Computed values

compound  space group  method  result  observed
C7H5LaO7S  No. 2  r2SCAN+rVV10 shifted to the HSE06 gap  onset of direct absorption at 1 per μm 4.25 eV; computed onset above band gap 0.00 eV; onset of direct absorption at 10 per μm 4.31 eV; direct absorption at 589 nm 0.00 per μm; efficiency of an ideal solar cell 0.5 μm thick by direct absorption 0.0 %  -
Ru3 Sc1 Sn2  No. 164  DFT (r2SCAN)  states at the Fermi level 0.29 per eV per atom  -
Pd2 Ti2 Zn3  No. 12  DFT (r2SCAN)  states at the Fermi level 0.35 per eV per atom  -
Co1 Mn4 O8  No. 166  r2SCAN+U  elastic constant (C11) 285 GPa; elastic constant (C12) 84.2 GPa; elastic constant (C13) 47.2 GPa; elastic constant (C33) 136 GPa; elastic constant (C44) 31.4 GPa; elastic constant (C14) 0.6 GPa  -
alpha-calcium zinc phosphate  -  DFT (r2SCAN)  elastic constant (C44) 32.1 GPa; elastic constant (C55) 38.5 GPa; elastic constant (C66) 35.6 GPa; elastic constant (C14) -15.2 GPa; elastic constant (C15) -2.3 GPa; elastic constant (C16) -2.8 GPa  -
BaAlSi  Pnma  DFT (r2SCAN)  colour CIELAB (L*) 68; colour CIELAB (a*) 1; colour CIELAB (b*) -3; colour CIELAB (C*) 4  -
Li2GeO3 (lithium metagermanate)  No. 12  hybrid DFT (HSE06)  computed least direct gap 6.62 eV; computed band gap with spin-orbit coupling 6.42 eV  Li2GeO3 (Cmc21): optical gap = 6.0 eV
Ba1 Sr2 Te3  No. 71  r2SCAN+rVV10  mean Bader charge (Ba) 1.40 e; mean Bader charge (Sr) 1.49 e; mean Bader charge (Te) -1.46 e  -
Cs3 Np1 Pb2 S6  No. 12  r2SCAN+rVV10  nearest neighbours (Np–S) 2.64 Å; nearest neighbours (Pb–S) 2.96 Å; nearest neighbours (Cs–S) 3.41 Å  -
RbCa2Ta3O10  P4/mmm  hybrid DFT (HSE06)  computed band gap 3.7 eV  -
C3H7FeN2O2S  P-1  r2SCAN+rVV10  gap slope with pressure -70.6 meV/GPa; computed gap slope with log volume 0.77 eV; computed least direct gap slope with log volume 0.99 eV; log moment slope with log volume 2.42; hydrostatic bulk modulus 11.0 GPa  -
Cu2 Y3 Zn1  No. 164  DFT (r2SCAN)  nearest neighbours (Y–Cu) 2.97 Å; nearest neighbours (Y–Zn) 3.03 Å  -
SrCa4Ag2  P21/m  DFT (r2SCAN)  plasma frequency 2.88 eV; rms Fermi velocity 3.61 ×10⁵ m/s; resistivity times mean free path 23.2 ×10⁻¹⁶ Ω m²; lowest plasma frequency 2.73 eV; highest plasma frequency 2.99 eV; resistivity times mean free path along best axis 22.5 ×10⁻¹⁶ Ω m²  -
Co4Sb3As  Pmm2  DFT (r2SCAN)  density 8.78 g/cm³  -
H1 K1 O10 P3 Y1  No. 2  DFT (r2SCAN)  electron mass (at 9° from c) 0.51 m_e; electron mass (at 14° from b) 0.54 m_e; electron mass (at 13° from the normal to the bc plane) 0.61 m_e  -
Na1 O8 Tc2 Tl3  No. 12  DFT (r2SCAN)  formation energy -1.4 eV/atom  -
Cu2 Mg3 Sr2  No. 12  DFT (r2SCAN)  formation energy -0.1 eV/atom  -
Ag1 Al1 Ga1  No. 107  DFT (r2SCAN)  field gradient Vzz (Ag) 0.13 ×10²¹ V/m²; field gradient's asymmetry (Ag) 0.00; field gradient Vzz (Ga) -1.04 ×10²¹ V/m²; field gradient's asymmetry (Ga) 0.00; quadrupole coupling size (Ga) 4.32 MHz; highest NQR line (Ga) 2.16 MHz  -
Sr8ZnGa2  C2/m  DFT (r2SCAN)  elastic constant (C44) 16.4 GPa; elastic constant (C55) 6.6 GPa; elastic constant (C66) 18.1 GPa; elastic constant (C15) -3.4 GPa; elastic constant (C25) -0.4 GPa; elastic constant (C35) -1.8 GPa  -
elpasolite CLLC  -  r2SCAN+rVV10  nearest neighbours (Li–Cl) 2.55 Å; nearest neighbours (La–Cl) 2.76 Å; nearest neighbours (Cs–Cl) 3.76 Å  -
Ba1 F6 Ni1 Sr1  No. 163  r2SCAN+U shifted to the HSE06 gap  refractive index at 589 nm (across c) 1.47; refractive index at 589 nm (along c) 1.46  -
Sr2ZnScO5  Cmc21  DFT (r2SCAN)  plasma frequency 1.16 eV; rms Fermi velocity 1.13 ×10⁵ m/s; resistivity times mean free path 46.3 ×10⁻¹⁶ Ω m²; lowest plasma frequency 0.88 eV; highest plasma frequency 1.45 eV; resistivity times mean free path along best axis 29.7 ×10⁻¹⁶ Ω m²  -
Ag2 Au3 Sn2  No. 12  DFT (r2SCAN)  field gradient Vzz (Ag) 2.95 ×10²¹ V/m²; field gradient's asymmetry (Ag) 0.56; field gradient Vzz (Sn) -17.0 ×10²¹ V/m²; field gradient's asymmetry (Sn) 0.06  -
As1 Bi1 Sb1  No. 12  hybrid DFT (HSE06)  computed band gap with spin-orbit coupling 0.00 eV  -
Ca1 O8 Pu2 Sc1  No. 3  r2SCAN+U  quadrupole coupling size (Sc) 9.51 MHz; highest NQR line (Sc) 1.99 MHz  -
Bi1 La6 S4  No. 63  r2SCAN+rVV10  electrons per atom (filled shells, Bi 6p) 3.6; band centre from the Fermi level (filled shells, Bi 6p) -2.56 eV; electrons per atom (filled shells, S 3p) 4.4; band centre from the Fermi level (filled shells, S 3p) -4.63 eV  -
C4HF3N2O  P21/c  r2SCAN+rVV10  field gradient Vzz (H) 2.45 ×10²¹ V/m²; field gradient's asymmetry (H) 0.21; quadrupole coupling size (H) 0.170 MHz; highest NQR line (H) 0.136 MHz; field gradient Vzz (O) -12.4 ×10²¹ V/m²; field gradient's asymmetry (O) 0.81  -
C6H6CuIN2O  P21/c  r2SCAN+rVV10  electron density of states mass 6.9 m_e; effective density of conduction states at 300 K 4.6e+20 per cm³; distance to the next conduction band 0.00 eV; hole mass 1.3 m_e; hole density of states mass 3.4 m_e; effective density of valence states at 300 K 1.6e+20 per cm³  -
Sc6CoIn2  P-62m  DFT (r2SCAN)  plasma frequency 2.64 eV; rms Fermi velocity 3.33 ×10⁵ m/s; resistivity times mean free path 26.6 ×10⁻¹⁶ Ω m²; lowest plasma frequency 1.58 eV; highest plasma frequency 3.99 eV; resistivity times mean free path along best axis 12.9 ×10⁻¹⁶ Ω m²  -
Ag1 Bi1 F2 S1  No. 63  DFT (r2SCAN)  energy above hull 52 meV/atom; cohesive energy 3.42 eV/atom; density 6.52 g/cm³; formation energy with spin-orbit coupling -1.355 eV/atom  -
Al1 Ba1 Ca1  No. 107  DFT (r2SCAN)  absorption of a small sphere in water (400 to 700 nm) 32 μm²/μm³; absorption of a small sphere in water (700 to 1350 nm) 6.5 μm²/μm³  -
B1 Ga1 Pt6 Y2  No. 166  DFT (r2SCAN)  permittivity at 633 nm (ε1) 3.6; permittivity at 633 nm (ε2) 24  -